Computed values

crystal & space group & case & method & remark & calculated VBM–CBM gap [eV] & experiment \\
\hline
Mo2ReS4Se2 & Cm & at 4 GPa & rev-vdW-DF2 & - & 0.00 & - \\
NiO$_{3}$Ti & R32 & R32 order with 75% unlike pairs & PBEsol+DMFT & doubtful: differences from other cells or methods may come from unequal k-meshes, smearings or other settings & 3.04 & - \\
InO$_{3}$Ti$_{4}$ & P6$_{3}$/mmc & on the lattice of Ti4InN3 & DFT-HSE06 & - & 0.00 & - \\
TaS2 & - & sheet, +2.4% uniaxial strain in its plane, at right angles to a shortest lattice vector, other dimensions held & WC & - & 0.00 & - \\
Al$_{2}$As$_{3}$In$_{4}$P$_{3}$ & P3m1 & - & GAM & - & 0.51 & - \\
hexagonal In$_{2}$S$_{4}$Zn & P$\bar{3}$m1 & - & HSE06+D3 & - & 1.15 & In2S4Zn (phase not stated): band gap = 2.2 eV \\
Ag$_{2}$GeS$_{4}$Sr & Pmn2$_{1}$ & +3% biaxial strain in the (100) plane & SCAN+rVV10 & - & 1.66 & unstrained Ag2GeS4Sr (tetragonal Ag2BaGeS4 type, I-42m): band gap = 1.73 eV (powder, diffuse reflectance) \\
Ga$_{3}$In$_{5}$Se$_{4}$Te$_{4}$ & P3m1 & - & r2SCANh & doubtful: the cell may not be fully relaxed & 0.79 & - \\
BrClFr$_{5}$I$_{3}$ & P1 & Cm order with 42% unlike pairs & DFT-HSE06 & - & 4.47 & - \\
Ga$_{5}$In$_{2}$PSb$_{6}$ & R3m & +1.2% uniaxial strain along [0001] & DFT-PBEsol & - & 0.00 & - \\
K$_{2}$MnS$_{2}$ & Ibam & - & r2SCAN0 & - & 3.98 & - \\
Ag4Fe2Sn2Se7S & Pm & at 2 GPa & PBEsol+DMFT & - & 0.36 & - \\
NiS$_{6}$Ti$_{3}$ & R$\bar{3}$ & +1.5% uniaxial strain along [1-100] & GFN1-xTB (tight binding) & doubtful: it relaxed to a cell whose proportions differ from the given one's by over 8% & 0.00 & unstrained Ni0.3333TiS2 (alloy): band gap = 0 eV (a metal, no gap) \\
Co$_{10}$FeNi & Pmm2 & at 15 GPa & HSEsol & - & 0.00 & - \\
NbSe$_{8}$Sn$_{3}$ & P3m1 & - & DFT (LDA) & - & 0.00 & - \\
In3Al3P5Sb & P3m1 & - & LAK & doubtful: the gap is so narrow that the bands may be crossed or inverted & 0.11 & - \\